Q: What does PBEsol give for an isolated sheet of Br$_2$Ni (+2% uniaxial strain in its plane, at right angles to a shortest lattice vector)?
A: The largest local spin magnetic moment μ$_{spin}$ is 1.336 μB, the strain energy E$_s$ is 2.079 meV atom⁻¹ and the in-plane uniaxial stress (+ tensile, − compressive) is 0.941 N/m.

Q: What does r²SCAN give for Ge$_2$Lu$_2$O$_5$ [P$\bar{3}$m1, #164]?
A: The electron effective mass is 0.40 m0.

Q: What does PBEsol give for bcc Mo (at 6 GPa)?
A: The mean density of states in a window of roughly ±0.2 eV centred on E$_F$ is 0.616 states/eV per atom, the mean Fermi speed is 8.208 10⁵ m/s and the melting temperature T$_m$ is 3012 K.
In the lab, Mo (Im-3m) at ambient pressure shows a melting point of 2890 K (marked uncertain).

Task: estimate the HSE06 result for an isolated sheet of Re$_2$SSe$_3$ (remark: doubtful: this k-mesh is coarse for a metal).
Answer: electron work function 4.63 eV

Q: What does PBEsol give for MgTiO3 [C2/m] (+1.5% biaxial strain in the (001) plane)?
A: The average volume per atom is 10.6 Å3/atom.
Experimentally, unstrained MgTiO3 (R-3) has a volume of 10.25 Å³/atom (diffraction).

Task: estimate the PBE+D3 result for CdZnO2 [P3m1].
Answer: lowest zone-center optical phonon frequency (negative if imaginary) 64.65 cm-1

Task: estimate the PBEsol result for monoclinic O$_4$WZn.
Answer: calculated minimum direct band gap 2.859 eV

Q: What does PBE give for As$_2$Cl$_2$Na$_3$V [Fmm2, #42]?
A: The directionally averaged hole effective mass (harmonic mean) is 0.907 m0.

Q: What does Tersoff (force field) give for GeSi [P$\bar{6}$m2, #187] (+2.4% biaxial strain in the (10-10) plane)?
A: The lowest zone-center optical phonon frequency (negative if imaginary) is 83.81 cm-1.

Task: estimate the PBE result for a sheet of HfVS4 (remark: doubtful).
Answer: electron work function 5.66 eV

Q: What does r²SCAN give for Al$_5$Nb [P6$_3$22, #182] (remark: doubtful)?
A: The mean density of states in a window of roughly ±0.4 eV centred on E$_F$ is 0.471 states/eV per atom.

Task: estimate the PBEsol result for gamma-Ge$_3$N$_4$ (+3% uniaxial strain along [001], other dimensions held).
Answer: mean nearest-neighbor separation 1.948 Å, minimum first-shell distance around N 1.927 Å and maximum distance from N to its first-shell neighbors 2.041 Å